Simulation summary

trigonal CaMg2Sb2 (P-3m1, No. 164), at p = 8 GPa by DFT-PBEsol -> ΔV/V_0 -13.17 %
monoclinic Se (C2/m, No. 12), at p = 1 GPa by rVV10 -> cell volume per atom 27.3 Å³/atom; vs experimental value: Se (P21/c) at ambient pressure: volume = 30.13 Å³/atom (diffraction)